DFT results

Calculations on Mg₂STe [I4̄2d] with evGW0@r²SCAN yield a calculated band gap of 4.26 eV.
With WC, we obtain for K₂SrSnS₄ [I4̄2m] a calculated band gap of 2.29 eV.
With HSE06, we obtain for BaSrAgGe [R3m] a calculated band gap of 0.00 eV.
With DD-r²SCANH, we obtain for cinnabar-type HgSe (-1.5% biaxial strain in the (11-20) plane) a calculated band gap of 1.48 eV. Experimentally, unstrained HgSe (F-43m) has a band gap of 0.0 eV (zero-gap material).
With HSE06, we obtain for InAl₄P₅ [R3m] a calculated band gap of 1.79 eV.
With HISS, we obtain for HfSe3 [P21/m] (-0.5% biaxial strain in the (001) plane) a calculated band gap of 1.20 eV. As measured, unstrained HfSe3 (P21/m) has a band gap of 1.02 eV.
With RS-DDH, we obtain for YNbO4 [P21/c] a calculated band gap of 3.95 eV. Measurements on YNbO4 (monoclinic fergusonite, C2/c) find a band gap of 4.56 eV (powder, 300 K, diffuse reflectance).
Calculations on YBi₃Se₄F₄ [P3m1] with HSE06+D3(BJ) yield a calculated band gap of 2.45 eV.